Compound	Space group	System	Method	Remark	Result	experiment
NaCa2TaO5	Immm	-	PBEsol	without LO-TO splitting	maximum zone-center phonon frequency (no LO-TO splitting) 743 cm⁻¹	-
PdSe2	P21/c	(001)-plane biaxial strain: +1%	optB88-vdW	-	strain energy 0.953 meV/atom; mean in-plane normal stress in the tension-positive convention 0.685 GPa	-
Nb4TaMo3	P4/mmm	-	PET-MAD-S 1.6 (machine-learned potential)	without LO-TO splitting	maximum zone-center phonon frequency (no LO-TO splitting) 230 cm⁻¹	-
Zr2As	P-62m	-	PET-MAD-S 1.6 (machine-learned potential)	-	elastic stiffness coefficient c44 66.29 GPa; polycrystalline Poisson's ratio ν (Hill average) 0.294; polycrystalline longitudinal sound velocity 5.247 km s⁻¹; v_t (polycrystal) 2.833 km s⁻¹; θ_D from elastic constants 346.8 K	-
In5N2P2As	R3m	(0001)-plane biaxial strain: +0.8%	PET-MAD-S 1.6 (machine-learned potential)	without LO-TO splitting	maximum zone-center phonon frequency (no LO-TO splitting) 539 cm⁻¹	-
HfCu4Ga	F-43m	-	r2SCAN	-	EPC constant λ 0.924; conduction-electron mean free path at 300 K 2.405 nm	-
BiAuTe2	R-3m	-	r2SCAN	-	calculated minimum direct band gap 1.282 eV	-
La2FeNiO6	R-3	-	r2SCAN	doubtful; without LO-TO splitting	maximum zone-center phonon frequency (no LO-TO splitting) 590 cm⁻¹	-
Ga7P2As2Sb3	R3m	-	r²SCAN0	-	V/N 24.1 A^3/atom	-
β-TaNO	P21/c	+0.8% biaxial strain in the (010) plane	PET-OMAD-S+D3(BJ) (machine-learned potential)	-	V/N 10.5 A^3/atom	unstrained TaNO (P21/c): volume = 10.66 Å³/atom (diffraction)
HfZrS3Se	Pm	+2% uniaxial strain along [001], other dimensions held	rVV10	-	strain energy 3.631 meV/atom; tension-positive uniaxial stress 2.415 GPa	-
Ti3Ru2Au	P4/mmm	-	PET-OMAD-S (machine-learned potential)	-	V/N 15.0 A^3/atom	-